Simulation summary

| formula | symmetry | system | functional | remark | result | experiment |
|---|---|---|---|---|---|---|
| Ru2Rh | No. 63 | - | rSCAN | - | density of states within about 0.2 eV of the Fermi level 0.824 states/eV per atom | - |
| hcp Mg | P63/mmc | +2.25% uniaxial strain along [11-20] | PBE+D2 | - | density of states within about 0.2 eV of the Fermi level 0.393 states/eV per atom; uniaxial stress, positive in tension 0.319 GPa | - |
| beta-titanium | - | - | DFT (PBEsol) | - | density of states within about 0.2 eV of the Fermi level 2.311 states/eV per atom; mean Fermi velocity 2.953 10⁵ m/s | - |
| TiNb2TaSi4 | No. 25 | -1% uniaxial strain along [100] | DFT (PBEsol) | - | density of states within about 0.2 eV of the Fermi level 0.443 states/eV per atom; energy relative to the unstrained cell 0.151 meV/atom; uniaxial stress, positive in tension -0.317 GPa | - |
| Hf2CN | No. 166 | - | r2SCAN meta-GGA | - | density of states within about 0.2 eV of the Fermi level 0.216 states/eV per atom; mean Fermi velocity 9.320 10⁵ m/s | - |
| ε-Fe3Ge | - | - | DFT (PBE) | - | density of states within about 0.2 eV of the Fermi level 0.640 states/eV per atom; spin polarisation near the Fermi level -26.96 %; largest spin moment on one atom 2.171 μB | ordered moment 2 μB (hexagonal kagome, Mn3Sn type, for Fe) |
| VO2 | Fm-3m | - | revPBE | - | density of states within about 0.2 eV of the Fermi level 0.675 states/eV per atom; mean Fermi velocity 1.419 10⁵ m/s; spin polarisation near the Fermi level 100 %; largest spin moment on one atom 1.130 μB | - |
| Rh2As | Fm-3m | - | r2SCAN meta-GGA | - | density of states within about 0.2 eV of the Fermi level 0.344 states/eV per atom; mean Fermi velocity 8.139 10⁵ m/s; shear modulus (Hill average) 77.34 GPa; Young's modulus (Hill average) 206.7 GPa; elastic constant C11 382.1 GPa; elastic constant C12 124.9 GPa | - |
| SrTiSi2 | No. 26 | - | MS2 | - | density of states within about 0.2 eV of the Fermi level 0.756 states/eV per atom | - |
| antiperovskite La3AlC | - | +1.2% shear strain between [110] and [001] | DFT-LDA | - | density of states within about 0.2 eV of the Fermi level 0.736 states/eV per atom; energy relative to the unstrained cell 0.419 meV/atom; shear stress 0.412 GPa | - |
| Fe5Co4Ni | No. 65 | +0.8% biaxial strain in the (001) plane | RPBE | - | density of states within about 0.2 eV of the Fermi level 0.896 states/eV per atom; spin polarisation near the Fermi level -69.01 %; largest spin moment on one atom 2.778 μB | - |
| ZrCo2 | No. 227 | +1% biaxial strain in the (001) plane | DFT (PBE) | - | density of states within about 0.2 eV of the Fermi level 1.261 states/eV per atom | - |
| Ni2CuSn | No. 216 | - | WC | - | density of states within about 0.2 eV of the Fermi level 0.550 states/eV per atom; mean Fermi velocity 6.182 10⁵ m/s | - |
| VWN2 | No. 25 | +2.4% biaxial strain in the (001) plane | DFT (PBE) | - | density of states within about 0.2 eV of the Fermi level 0.521 states/eV per atom; energy relative to the unstrained cell 26.12 meV/atom; mean in-plane stress, positive in tension 18.00 GPa | - |
| hcp zirconium | - | -0.5% uniaxial strain along [0001] | revPBE | - | density of states within about 0.2 eV of the Fermi level 1.008 states/eV per atom; mean Fermi velocity 2.912 10⁵ m/s | - |
| RuFeNiSi6 | No. 44 | - | RPBE | - | density of states within about 0.2 eV of the Fermi level 0.419 states/eV per atom | - |
| Nb3Si | Pm-3m | on the lattice of Nb3Ge | DFT (PBEsol) | doubtful | density of states within about 0.2 eV of the Fermi level 0.976 states/eV per atom; mean Fermi velocity 2.953 10⁵ m/s | - |
| Ba3Ca2Bi3 | P-4m2 | - | DFT (PBE) | - | density of states within about 0.2 eV of the Fermi level 0.653 states/eV per atom | - |
| Pt2Ni2SiGe3 | No. 6 | +3% biaxial strain in the (010) plane, other dimensions held | r2SCAN meta-GGA | - | density of states within about 0.2 eV of the Fermi level 0.323 states/eV per atom; energy relative to the unstrained cell 26.14 meV/atom; mean in-plane stress, positive in tension 8.862 GPa | - |
| WFe2Al | No. 225 | - | DFT (PBE) | not the ground state | density of states within about 0.2 eV of the Fermi level 0.811 states/eV per atom; mean Fermi velocity 1.855 10⁵ m/s; spin polarisation near the Fermi level 89.80 %; shear modulus (Hill average) 60.86 GPa; Young's modulus (Hill average) 168.4 GPa; elastic constant C11 262.9 GPa | - |
| EuSiN2 | No. 156 | - | PBEsol+U | doubtful | density of states within about 0.2 eV of the Fermi level 0.063 states/eV per atom; spin polarisation near the Fermi level 76.72 % | - |
| Li2IrIn | No. 216 | - | optB86b-vdW | - | density of states within about 0.2 eV of the Fermi level 0.318 states/eV per atom; mean Fermi velocity 7.766 10⁵ m/s | - |
| TiNbRu2 | No. 51 | -2% biaxial strain in the (001) plane | DFT (PBE) | - | density of states within about 0.2 eV of the Fermi level 0.598 states/eV per atom; energy relative to the unstrained cell 14.82 meV/atom; mean in-plane stress, positive in tension -7.735 GPa | - |
| Co2PtNi2 | No. 160 | +2.4% biaxial strain in the (0001) plane | LDA (VWN) | - | density of states within about 0.2 eV of the Fermi level 1.304 states/eV per atom; spin polarisation near the Fermi level -73.17 %; largest spin moment on one atom 1.776 μB | - |